Calculated properties

According to PBE0, InGa2Al2P5 in R3m has a calculated VBM–CBM gap of 2.59 eV.

According to HSE, calcium titanate-type Al$_{2}$MgO$_{4}$ has a calculated VBM–CBM gap of 7.11 eV.

According to evGW0@r2SCAN, Al$_{2}$CaGe$_{2}$O$_{8}$ in P$\bar{3}$ has a calculated VBM–CBM gap of 7.17 eV.

According to LDA, Cd3PCl3 in Pm has a calculated VBM–CBM gap of 1.01 eV. As measured, Cd3PCl3 (phase not stated) has an optical gap of 2.7 eV (UV-visible absorption).

At the WC level, Zn$_{3}$CdSe$_{3}$Te in P3m1 (+1.5% uniaxial strain parallel to [11$\bar{2}$0]) shows a calculated VBM–CBM gap of 0.00 eV.

According to mBEEF, epsilon-Mn$_{4}$N (at 12 GPa) has a calculated VBM–CBM gap of 0.00 eV.

According to PBE0, AlGa$_{3}$Sb$_{2}$As$_{2}$ in Pm has a calculated VBM–CBM gap of 1.45 eV.

According to HSE, GaIn$_{2}$Cd$_{3}$P$_{3}$Se$_{3}$ in Cm has a calculated VBM–CBM gap of 1.39 eV.

According to DD-RSH-CAM, GaRbBr$_{2}$Cl in P$\bar{1}$ has a calculated VBM–CBM gap of 6.28 eV.

At the DD-r2SCANH level, wurtzite GaN in P63mc shows a calculated VBM–CBM gap of 3.54 eV. As measured, it has a band gap of 3.4 eV (wurtzite, optical).

At the mBJ level, YLaO$_{2}$ in R$\bar{3}$m shows a calculated VBM–CBM gap of 0.00 eV.

At the HSE level, TiZrGe$_{2}$Si$_{2}$ in C2 shows a calculated VBM–CBM gap of 0.00 eV.

According to HSE, Ti3AlB in Pm-3m has a calculated VBM–CBM gap of 0.00 eV.

According to WC, CdHg4Se5 in I-4m2 has a calculated VBM–CBM gap of 0.00 eV.

At the HISS level, Ti$_{6}$O in P$\bar{3}$1m (-2% uniaxial strain parallel to [11$\bar{2}$0]) shows a calculated VBM–CBM gap of 0.00 eV.

At the HSE level, Pb$_{5}$Te$_{3}$SSe in Cm shows a calculated VBM–CBM gap of 1.15 eV.

According to SCAN+rVV10, PbHf$_{3}$C in Cmcm has a calculated VBM–CBM gap of 0.00 eV.

At the HSE level, SnCu$_{6}$TeSe$_{4}$S$_{4}$ in Imm2 (remark: doubtful) shows a calculated VBM–CBM gap of 0.46 eV.

At the TASK level, Zn$_{4}$As$_{2}$IBr in I$\bar{4}$ shows a calculated VBM–CBM gap of 2.70 eV.

At the r²SCAN level, half-Heusler BiPtDy shows a calculated VBM–CBM gap of 0.00 eV.

At the r2SCAN+SOC level, TaZr$_{3}$C in Pm$\bar{3}$m shows a calculated VBM–CBM gap of 0.00 eV.

According to HSE, SnMo$_{2}$S$_{6}$ in P$\bar{3}$m1 (constrained to the Hf$_{2}$SnS$_{6}$ lattice) has a calculated VBM–CBM gap of 0.00 eV.

At the PBEsol+DMFT level, PdMg$_{2}$O$_{4}$ in Cmmm shows a calculated VBM–CBM gap of 2.21 eV.

At the LDA level, NiSrGe in P4/nmm shows a calculated VBM–CBM gap of 0.00 eV.

According to LDA+SOC, Cu$_{2}$Mo in I4/mmm has a calculated VBM–CBM gap of 0.00 eV.

At the HSE level, ordered SiTe$_{1.5}$S$_{0.5}$ in C2 shows a calculated VBM–CBM gap of 2.00 eV.

According to SCAN, CdPb$_{6}$Se$_{7}$ in I4/mmm ((110) biaxial strain, ε = +0.5%) has a calculated VBM–CBM gap of 0.78 eV.

At the HSE level, YInF6 in Fm-3m shows a calculated VBM–CBM gap of 8.28 eV.

At the HSE level, Zn$_{3}$Mg$_{3}$S$_{2}$Te$_{3}$Se in Cm (+2% uniaxial strain parallel to [010]) shows a calculated VBM–CBM gap of 2.53 eV.

According to DSH, ScBa$_{2}$SbO$_{6}$ in Fm$\bar{3}$m has a calculated VBM–CBM gap of 6.78 eV. In the lab, it shows a band gap of 4.2 eV (powder, diffuse reflectance).

According to HSE, WHgO$_{4}$ in C2/c has a calculated VBM–CBM gap of 3.50 eV.

According to HSE, Ga$_{3}$NiMg$_{2}$ in Pmm2 (constrained to the Mg$_{2}$PdGa$_{3}$ lattice) has a calculated VBM–CBM gap of 0.00 eV.